Simulation summary

[DFT (PBEsol)] rhombohedral indium gallium aluminum phosphide InGaAl2P4 [R3m, No. 160]: volume = 21 Å³ per atom
[DFT (PBE)] WC-type molybdenum mononitride [P-6m2, No. 187]: volume = 10 Å³ per atom; vs measured: MoN (P63mc): volume = 10.01 Å³/atom (diffraction)
[DFT (PBE)] Cu2Sb [P4/nmm]: volume = 17 Å³ per atom; vs measured: volume = 16.28 Å³/atom (diffraction)
[PET-OMAD-S+D3(BJ) (machine-learned potential)] rhombohedral Al5P3As2 [R3m, No. 160]: volume = 21 Å³ per atom
[DFT (PBEsol)] orthorhombic Ga3PSb2 [Imm2, No. 44]: volume = 25 Å³ per atom
[DFT (PBE)] Cd2Al3InO8 [R-3m]: volume = 12 Å³ per atom
[DFT (PBE)] fcc copper: volume = 12 Å³ per atom; vs measured: volume = 11.81 Å³/atom (diffraction)
[DFT (PBE)] monoclinic gold aluminum telluride AuAlTe2 [Cm, No. 8]: volume = 33 Å³ per atom
[revPBE] orthorhombic hafnium zirconium titanium nitride HfZrTi6N8 [Amm2, No. 38]: volume = 10 Å³ per atom
[SevenNet-l3i5 (machine-learned potential)] zinc-blende cadmium oxide: volume = 17 Å³ per atom; vs measured: CdO (Fm-3m): volume = 12.94 Å³/atom (diffraction)
[DFT (PBE)] Ni2GeSi [P21/m]: volume = 13 Å³ per atom
[DFT-LDA] cubic manganese zinc gallium nitride Mn6ZnGaN2 [Fm-3m, No. 225]: volume = 10 Å³ per atom
[DFT (PBE)] rock-salt InN [Fm-3m]: volume = 13 Å³ per atom; vs measured: InN (P63mc): volume = 15.39 Å³/atom (diffraction)
[SevenNet-l3i5 (machine-learned potential)] Sr3Ca3Nb2O8 [Fmmm]: volume = 15 Å³ per atom
[PET-OMat-S (machine-learned potential)] triclinic Nb3Ta3P2N4 [P1, No. 1]: volume = 13 Å³ per atom
[PET-OMat-S (machine-learned potential)] tetragonal strontium titanate [I4/mcm, No. 140]: volume = 12 Å³ per atom; vs measured: volume = 11.84 Å³/atom (diffraction)
[DFT (PBE)] monoclinic Sn2SiGe7C10 [C2, No. 5]: volume = 13 Å³ per atom
[MACE-MPA-0 (machine-learned potential)] rhombohedral scandium zinc aluminum oxide ScZnAlO4 [R3m, No. 160]: volume = 12 Å³ per atom
[r2SCAN meta-GGA] hexagonal SiSn [P-6m2, No. 187]: volume = 27 Å³ per atom
[r2SCAN meta-GGA] monoclinic AlMgPO5 [P21/c, No. 14]: volume = 12 Å³ per atom
[MACE-MPA-0 (machine-learned potential)] monoclinic Al-Ni compound AlNi5 [C2/m, No. 12]: volume = 11 Å³ per atom
[DFT (PBE)] 3C-silicon carbide [F-43m, No. 216]: volume = 11 Å³ per atom; vs measured: volume = 10.35 Å³/atom (diffraction)
[DFT (PBEsol)] hexagonal Zr-Ti compound ZrTi3 [P63/mmc, No. 194]: volume = 18 Å³ per atom
[MACE-MPA-0+D3(BJ) (machine-learned potential)] tetragonal zirconia: volume = 12 Å³ per atom; vs measured: volume = 11.13 Å³/atom (diffraction)
[DFT (PBEsol)] monoclinic PbSn2SiGe4 [Pm, No. 6]: volume = 27 Å³ per atom
[DFT (PBEsol)] trigonal indium gallium phosphide InGaP2 [P3m1, No. 156]: volume = 23 Å³ per atom
[DFT (PBE)] scheelite-type PbWO4 [I41/a]: volume = 16 Å³ per atom; vs measured: volume = 14.91 Å³/atom (1 K, diffraction)
[PET-OMat-S (machine-learned potential)] monoclinic TiHf2SiO8 [P2, No. 3]: volume = 12 Å³ per atom
[TPSS] rhombohedral InAl3Sb3N [R3m, No. 160]: volume = 25 Å³ per atom
[MACE-MPA-0 (machine-learned potential)] VW2Si6 [C2/m]: volume = 13 Å³ per atom
[WC] Pd [Fm-3m]: volume = 15 Å³ per atom; vs measured: volume = 14.71 Å³/atom (diffraction)
[MACE-MPA-0+D3(BJ) (machine-learned potential)] Sb2S3 [R-3m]: volume = 24 Å³ per atom; vs measured: Sb2S3 (Pnma): volume = 24.37 Å³/atom (diffraction)